Simulation summary

| Compound | Symmetry | System | Theory | Calculated Eg [eV] | experiment |
|---|---|---|---|---|---|
| ZrPtP2Br2 | Pm | - | HSE06@PBE | 0.4 | - |
| orthorhombic Fe1 Mn2 Ni3 | No. 47 | - | vdW-DF-cx | 0.0 | - |
| rhombohedral Al1 Ga1 S3 | No. 167 | - | DFT (PBEsol) | 1.2 | - |
| rhombohedral Ni3 Pb4 Pt1 | No. 160 | - | DFT (PBE) | 0.0 | - |
| monoclinic Mg2 O6 Si1 Sn1 | No. 9 | - | HSE06@PBE | 4.0 | - |
| tetragonal Nb3 Ru4 Ti1 | No. 123 | -1.2% (001) biaxial strain | DFT (PBEsol) | 0.0 | - |
| cubic Hf1 Te2 | No. 205 | - | r²SCAN+rVV10 | 0.0 | - |
| Bi2Se | P-3m1 | - | PBEsol+D3(BJ) | 0.0 | - |
| tetragonal Ba1 O6 Sr1 Ti2 | No. 99 | under biaxial strain of +3% in the (001) plane, other dimensions fixed | optB88-vdW | 1.7 | Ba0.5Sr0.5TiO3 (alloy, Pm-3m): optical gap 3.2 eV (film, spin-coated at 8000 rpm on Si, annealed at 850 C, Tauc plot from reflectance) |
| monoclinic Ge1 O8 Si3 | No. 5 | uniaxially strained by -0.8% along [010] | HSE06@PBE | 6.8 | - |
| HfNbO4 | P-4m2 | -4.5% uniaxial strain along [100], other dimensions held | DFT (PBEsol) | 0.0 | - |
| trigonal C2 Mo3 N2 Nb1 | No. 156 | uniaxially strained by -1.6% along [11-20] | DFT (PBEsol) | 0.0 | - |
| hexagonal Ga1 Li1 Se2 | No. 187 | - | PBE+D3(BJ) | 0.0 | Ga1 Li1 Se2 (Pna21): band gap 3.66 eV (at 80 K, from the optical absorption edge, on a single crystal) |
| Au4InSb | F-43m | at 2 GPa | DFT (PBEsol) | 0.0 | - |
| HfZrO4 | P-4m2 | +4.5% biaxial strain in the (001) plane, other dimensions held | DFT (PBEsol) | 3.5 | - |
| Na2SnCSbO7 | P21/m | - | LAK | 0.0 | - |
| CsCl-type RuSi | No. 221 | uniaxially strained by -3% along [001] | RPBE | 0.0 | unstrained RuSi (P213): band gap 0.31 eV (activated resistivity) |
| hexagonal Ga1 In1 Te2 | No. 186 | - | HSEsol | 0.6 | - |
| SiP2O7 | P63/m | - | HSE06@PBE | 8.1 | - |
| Cs2AgSbCl6 double perovskite | - | under biaxial strain of +2% in the (110) plane, other dimensions fixed | HSE06@PBE | 2.2 | - |
| rhombohedral B13C2 | - | under biaxial strain of +1.5% in the (10-10) plane, other dimensions fixed | DFT (PBEsol) | 0.0 | - |
| tetragonal C2 Si1 Sn1 | No. 115 | - | GW (G0W0 from LDA) | 1.9 | - |
| cubic Au1 Gd1 Sn1 | No. 216 | - | hybrid DFT (HSE06) | 0.0 | - |
| tetragonal Hf1 O9 Sr3 Ti2 | No. 123 | - | hybrid DFT (HSE06) | 3.3 | - |
| orthorhombic Cd1 Ge4 O10 Zn1 | No. 38 | -1.6% (001) biaxial strain | DFT (r2SCAN) | 1.7 | - |
| AlIn2GaAs4 | P-42m | - | HSE06@PBE | 1.0 | - |
| tetragonal Ag1 La1 O1 S1 | No. 129 | - | HSE06@PBE | 2.4 | - |
| monoclinic Au1 I4 Li1 | No. 14 | +0.5% (001) biaxial strain | HSE06@PBE | 1.0 | - |
| CoFePt2Ni4 | Pmmm | -1.6% biaxial strain in the (001) plane | DFT (PBE) | 0.0 | - |
| Li2TaNbO6 | R3 | - | PBE0@PBE | 6.1 | - |
| CsKCr4As4 | C2/m | at 4 GPa | LAK | 0.0 | - |
| tetragonal Ba1 O6 Sr1 Zr2 | No. 123 | -2% (001) biaxial strain | HSE06@PBE | 5.1 | - |